{"compound": "FeCrF6", "space_group": "P312", "method": "r²SCAN+U", "bulk modulus [GPa]": 80}
{"compound": "Ag6TlSe", "space_group": "Cmcm", "method": "r²SCAN+rVV10", "bulk modulus [GPa]": 62}
{"compound": "MgAl2SiAs4", "space_group": "I-4", "method": "r²SCAN+rVV10", "bulk modulus [GPa]": 72}
{"compound": "YNbN2", "space_group": "R3m", "method": "DFT (r2SCAN)", "bulk modulus [GPa]": 237}
{"compound": "ScRh2In", "space_group": "I4/mmm", "method": "DFT (r2SCAN)", "bulk modulus [GPa]": 164}
{"compound": "K2Se5", "space_group": "C2/m", "method": "DFT (r2SCAN)", "bulk modulus [GPa]": 24}
{"compound": "LaTa3O9", "space_group": "Pnma", "method": "DFT (r2SCAN)", "bulk modulus [GPa]": 189}
{"compound": "Rb4Cu2HgO4", "space_group": "C2/m", "method": "r²SCAN+U", "bulk modulus [GPa]": 28}
{"compound": "MnO", "space_group": "I-4m2", "experiment": "MnO (rock salt, Fm-3m): bulk modulus 151.6 GPa (280 K, adiabatic, pulse ultrasonics)", "method": "DFT (r2SCAN)", "bulk modulus [GPa]": 120}
{"compound": "Pr5OsTl2", "space_group": "Pbam", "method": "DFT (r2SCAN)", "bulk modulus [GPa]": 52}
{"compound": "ScSi", "space_group": "I41/amd", "method": "DFT (r2SCAN)", "bulk modulus [GPa]": 106}
{"compound": "BaWO4", "space_group": "I41/amd", "experiment": "BaWO4 (scheelite, I41/a): bulk modulus 52 GPa (300 K, powder x-ray diffraction under pressure)", "method": "DFT (r2SCAN)", "bulk modulus [GPa]": 57}